Calculated properties

Calculations on N-site F (F_N) in Ti2AlN (P6_3/mmc) (site fraction 1/8) with HSE06 yield an electronic DOS in a window of about ±0.4 eV centered on the Fermi energy of 0.340 states/eV per atom. With HSEsol, we obtain for a neutral Sn vacancy defect (Vac_Sn) in Pt9Sn2Bi (P4/mmm) (supercell of 24 atoms) an electronic DOS in a window of about ±0.4 eV centered on the Fermi energy of 0.406 states/eV per atom. Calculations on a neutral Ni vacancy in NbCo4Ni (F-43m) (24-atom cell, from the pure elements) with r²SCAN+rVV10 yield an energy of formation of 2.11 eV. Calculations on Ti substituting for Se (site 1 of 2) in γ-GaSe (R3m) (1 in 14) with HSEsol yield a calculated largest spacing between adjacent energy levels near the Fermi level of 1.227 eV and a calculated energy gap between occupied and unoccupied states of 1.227 eV. Experimentally, undoped GaSe (R3m) has a band gap of 2.0 eV. Calculations on As-site Sn (Sn_As) (site 4 of 4) in In2GaPAs2 (Pm) (site fraction 1/8) with r²SCAN+rVV10 (remark: doubtful: the moment doesn't fit the electron count, so bands are partly filled on this k-mesh) yield a total spin moment per cell of 0.629 Bohr magnetons and a largest single-site spin moment (m_max) of 0.134 Bohr magnetons. Calculations on a neutral Ni vacancy defect (Vac_Ni) in Ni2AlO4 (I4_1/amd) (supercell of 28 atoms) with PBEsol yield an electronic DOS in a window of about ±0.4 eV centered on the Fermi energy of 0.376 states/eV per atom, a spin polarization ratio near the Fermi energy of 65.57 %, a total spin moment per cell of 7.999 Bohr magnetons and a largest single-site spin moment (m_max) of 1.352 Bohr magnetons. With SCAN+rVV10, we obtain for the (110) surface of BaCaCdAsBi (Cmc21) (8.9 Å film) a conduction band minimum below the vacuum level of 2.62 eV. Calculations on a neutral Li interstitial in PtPbAsO6 (P312) (27-atom cell) with r2SCAN yield an electronic DOS in a window of about ±0.4 eV centered on the Fermi energy of 0.248 states/eV per atom. With PET-OMat-S (machine-learned potential), we obtain for K2Ni3Se4 (Fddd) a formation enthalpy of -0.63 eV atom⁻¹. Calculations on the MnIr2Ni6 (001) surface (P-1) (t_film = 10.8 Å) with r²SCAN+rVV10 (remark: not the ground state; doubtful: it includes the strain energy of another functional's geometry) yield a surface energy of 2.83 J/m2. Calculations on Ge-site Bi (Bi_Ge) in hexagonal GeO2 (site fraction 1/9) with HSE06 yield a unit-cell edge length c of 5.739 Å, a mean distance between the dopant and its 4 nearest neighbours of 2.083 Å and a change in cell volume per atom of 5.412 %. Calculations on Ga-site Pb (Pb_Ga) (10-fold site) in ScPdGa4 (P2_1/m) (site fraction 1/16) with PBEsol yield a substitution energy E_sub of 0.84 eV. With PBEsol, we obtain for the CsKCd2P2 (11-20) surface (P-3m1) (t_film = 6.6 Å) a conduction band minimum below the vacuum level of 3.15 eV. Calculations on Si substituting for As in Sb4AsTe7 (P-3m1) (1 in 4) with LDA yield an electronic DOS in a window of about ±0.4 eV centered on the Fermi energy of 0.352 states/eV per atom. Calculations on As-site Sn (Sn_As) in Ba2ScAsO6 (Fm-3m) (site fraction 1/4) with SCAN+rVV10 (remark: doubtful) yield a total spin moment per cell of 0.325 Bohr magnetons and a largest single-site spin moment (m_max) of 0.028 Bohr magnetons. Calculations on a neutral As-on-P antisite (As_P) in Ba3Sr3As4P2 (P-62m) (supercell of 36 atoms) with HSE06 yield a calculated largest spacing between adjacent energy levels near the Fermi level of 0.952 eV and a calculated energy gap between occupied and unoccupied states of 0.952 eV.